crystal, symmetry, system, method, remark, result, experiment
HfSi3C2Ge2, P3m1, -, rVV10, -, volume per atom 15.6 Å³ per atom, -
Er4Eu2Al2Si7, C2/m, -, PBE+U, -, lattice parameter a 10.55 angstrom; cell length b 4.072 angstrom; lattice parameter c 14.53 angstrom; angle β between the conventional lattice vectors a and c 94.80 °, -
molybdenum(IV) selenide, -, nanosheet, r²SCAN, -, CBM depth below vacuum 4.04 eV, -
TiSi2O6, C2, -1.6% biaxial strain in the (001) plane, PBEsol, -, theoretical VBM–CBM gap 4.36 eV, -
hexagonal tungsten monocarbide, -, "-3% biaxial strain parallel to (0001), zero out-of-plane strain", r²SCAN, -, theoretical VBM–CBM gap 0.00 eV, "unstrained WC (P-6m2): band gap = 0 eV (a metal, no gap)"
lead metagermanate, R32, -, PBE, -, electron band mass 0.58 mₑ, -
GeSb2S2Te2, -, nanosheet, r²SCAN, doubtful, CBM depth below vacuum 5.48 eV, -
InAl2P3, P3m1, on the lattice of InAl2As3, PBE, -, stiffness matrix element C33 104.5 GPa; stiffness matrix element C44 33.73 GPa; VRH Poisson's ratio 0.160; longitudinal sound velocity v_l (polycrystalline) 5.682 km s⁻¹; transverse sound velocity v_t of the polycrystalline aggregate 3.615 km s⁻¹; Debye temperature (elastic) 402.5 K, -
Ge2SSe, -, "sheet, +4% uniaxial strain along a shortest lattice vector", PBEsol, -, softest optical mode frequency at q = 0 (negative if unstable) 24.49 cm⁻¹, -
CV2, P-3m1, -, PET-MAD-S 1.6 (machine-learned potential), -, bulk modulus K 213 GPa, -
ZrSiC2, P6_3mc, -, PBEsol, -, formation energy from the elements 0.00 eV per atom, -
trigonal Te, P3121, -, r²SCAN+rVV10, doubtful: the gap is so narrow that the bands may be inverted, electron band mass 0.06 mₑ, electron mass = 0.08 m_e
Al2SnO5, P-1, +1.6% biaxial strain parallel to (001), PBE, -, total energy per atom referenced to zero strain 3.518 meV per atom; half-trace of the in-plane stress tensor (compression negative) 3.257 GPa, -
YTiSi, P4/nmm, -, r²SCAN, "doubtful: the cells may be in different spin or electronic states, so their differences needn't come from the stated change", volume per atom 20.7 Å³ per atom, -
1T-TiTe2, P-3m1, -1.2% uniaxial strain along [1-100], LDA, -, "near-Fermi-level density of states (DOS, window half-width ≈ 0.2 eV) 0.459 states/eV per atom; mean magnitude of the group velocity on the Fermi surface 4.611 10⁵ m/s; total energy per atom referenced to zero strain 0.962 meV per atom; tension-positive uniaxial stress -0.995 GPa", -
NbW, R-3m, -, PET-OMAD-S (machine-learned potential), -, E − E(P21/m) 456.7 meV per atom, -
Sb, Pm-3m, -, r²SCAN+rVV10, -, bulk modulus K 63 GPa, "Sb (trigonal, R-3m): bulk modulus = 38.7 GPa (single crystal, 298 K, Reuss value from single-crystal elastic constants)"
B1 aluminium nitride, -, at 10 gigapascals, PW91, -, bulk modulus K 294 GPa, "AlN (Fm-3m) at ambient pressure: bulk modulus = 295 GPa (powder, diamond anvil cell equation of state)"
Au2CuGe3, P-3m1, -, r²SCAN+D3(BJ), -, volume per atom 17.8 Å³ per atom, -
BiSbTe3, R3m, -, MACE-MPA-0+D3(BJ) (machine-learned potential), without LO-TO splitting, ω_max(Γ) 170 cm⁻¹, "BiSbTe3 (alloy, R-3m): highest zone-centre phonon = 155.5 cm⁻¹ (Raman)"
ordered MoS0.5Se1.5, -, nanosheet, PBE, -, theoretical VBM–CBM gap 1.49 eV, -
Si8C7Ge, Pm, +2% biaxial strain parallel to (100), PBEsol, -, "near-Fermi-level density of states (DOS, window half-width ≈ 0.4 eV) 0.080 states/eV per atom; half-trace of the in-plane stress tensor (compression negative) 7.397 GPa", -
strontium dioxide, I4/mmm, -, WC, -, hole effective mass (harmonic mean over directions) 2.392 mₑ, -
ordered W0.5Mo0.5Co3, P-6m2, uniaxial strain ε = -1% along [11-20], vdW-DF2, -, net spin moment 0.23 Bohr magnetons per atom, -